Zr3Ge3N8 (space group C2, no. 5), +0.5% biaxial strain in the (100) plane | PBEsol | average volume per atom 13 Å³ per atom
HfSiC2 (space group Cm, no. 8) | MACE-MPA-0+D3(BJ) (machine-learned potential) | average volume per atom 13 Å³ per atom
La6AlSn (space group P4/mmm, no. 123) | PBEsol | average volume per atom 30 Å³ per atom
InGaAl2O6 (space group R3, no. 146), R3 order with 25% unlike pairs | PBEsol | average volume per atom 10 Å³ per atom
NiCuAl2 (space group P4/mmm, no. 123), +1.5% biaxial strain in the (001) plane | PET-OMAD-S (machine-learned potential) | average volume per atom 12 Å³ per atom
CaBe2CS (space group P3m1) | PBEsol+D3(BJ) | average volume per atom 12 Å³ per atom
HfWN2 (space group P3m1, no. 156) | r2SCAN | average volume per atom 13 Å³ per atom
VAs2 (space group P6222) | MACE-MPA-0 (machine-learned potential) | average volume per atom 15 Å³ per atom
Ga6AlP3As4 (space group R3m, no. 160) | PBEsol | average volume per atom 22 Å³ per atom
Nb4TaVC2N4 (space group Cm, no. 8), -1% uniaxial strain along [100] | r2SCAN | average volume per atom 11 Å³ per atom
Ni2TiO4 (nickel orthotitanate) (space group Fd-3m, no. 227), at 10 GPa | PBEsol | average volume per atom 10 Å³ per atom
Mg2CdZnSe4 (space group P4mm, no. 99) | MACE-MPA-0 (machine-learned potential) | average volume per atom 21 Å³ per atom
NiCu5 (space group P4/mmm, no. 123) | r2SCAN | average volume per atom 11 Å³ per atom
Ti2HfCN2 (space group Immm, no. 71) | PBEsol | average volume per atom 10 Å³ per atom
In2Ga2AlN5 (space group I-4m2, no. 119) | r2SCAN | average volume per atom 13 Å³ per atom
AlCu (space group Pm-3m), at 4 GPa | EAM (force field) | average volume per atom 11 Å³ per atom [measured: AlCu (C2/m) at ambient pressure: volume 14.03 Å³/atom (diffraction)]